According to PBEsol, Ga2AlSbAs2 (space group P3m1, #156) has a lattice constant a of 4.125 Å, a lattice constant c of 10.12 Å, a density of 4.876 g/cm³, a mean distance to the nearest neighbour of 2.487 Å and a shortest distance between two atoms of 2.456 Å. At the PBE level, a Ti_Zr center (site 3 of 3) in HfZrN2 (space group P3m1, #156) (16.7% Ti) shows a lattice constant a of 3.209 Å, a lattice constant c of 15.75 Å, a mean distance from the doped site to its 6 nearest neighbours of 2.206 Å and a change in volume per atom of -1.685 %. According to LDA, N substituting for O (site 3 of 6) in Pb3ZrTi2O9 (space group Pmm2) (1 in 18) has a lattice constant a of 3.913 Å, a lattice constant b of 11.66 Å, a lattice constant c of 4.287 Å, a mean distance from the doped site to its nearest neighbour of 2.068 Å and a change in volume per atom of 1.174 %. At the PBE+D3(BJ) level, MoSTe (space group P-3m1, #164) (under -0.8% of biaxial strain in the (0001) plane (on the ordered crystal's own axes)) shows a lattice constant a of 3.292 Å and a lattice constant c of 12.95 Å. At the r2SCAN+D3(BJ) level, AgP2BiSe6 (space group R-3, #148) shows a lattice constant a of 6.662 Å, a lattice constant c of 39.96 Å, a density of 5.530 g/cm³, a mean distance to the nearest neighbour of 2.325 Å and a mean spacing of the layers of 6.660 Å. In experiments on AgP2BiSe6 (R-3), a = 6.652, c = 39.615 Å (single crystal, 298 K, single-crystal X-ray diffraction). According to PBEsol, a P_Ge center (2-fold site) in SnSi3C2Ge2 (space group Pmm2, #25) (under +3% of biaxial strain in the (001) plane (on the ordered crystal's own axes), 1 in 8) has a lattice constant a of 3.222 Å, a lattice constant b of 8.071 Å, a lattice constant c of 5.258 Å, a mean distance from the doped site to its 2 nearest neighbours of 2.349 Å and a change in volume per atom of -0.598 %. At the PBEsol level, a C_As center (next to 2 Al, 2 Ga and 2 Sc) in ScGaAl2As4 (space group I4/mmm, #139) (1 in 16) shows a lattice constant a of 5.277 Å, a lattice constant c of 10.68 Å, a mean distance from the doped site to its 6 nearest neighbours of 2.195 Å and a change in volume per atom of -2.225 %. At the rVV10 level, a Sn_Sb center in hexagonal GST-225 (12.5% Sn) shows a lattice constant a of 4.328 Å, a lattice constant c of 17.44 Å, a mean distance from the doped site to its 6 nearest neighbours of 3.181 Å and a change in volume per atom of -0.563 %. At the PBEsol level, Co2PtNi2 (space group R3m, #160) shows a lattice constant a of 2.568 Å, a lattice constant c of 30.55 Å, a density of 12.28 g/cm³, a mean distance to the nearest neighbour of 2.458 Å and a shortest distance between two atoms of 2.415 Å. At the LDA level, anatase-type stannic oxide shows a lattice constant a of 3.979 Å and a lattice constant c of 10.21 Å. At the PBEsol level, Si substituting for In in Sc3In2N5 (space group R-3m) (1 in 6) shows a lattice constant a of 3.200 Å, a lattice constant c of 38.59 Å, a mean distance from the doped site to its 6 nearest neighbours of 2.025 Å and a change in volume per atom of -2.894 %. According to r²SCAN, beta-TaNO has a lattice constant a of 4.979 Å, a lattice constant b of 5.043 Å, a lattice constant c of 5.195 Å and a β of the conventional cell of 99.57 °. Experimentally, it has a = 4.967, b = 5.035, c = 5.183 Å (baddeleyite (monoclinic), 300 K, powder XRD, on the paper's own axes).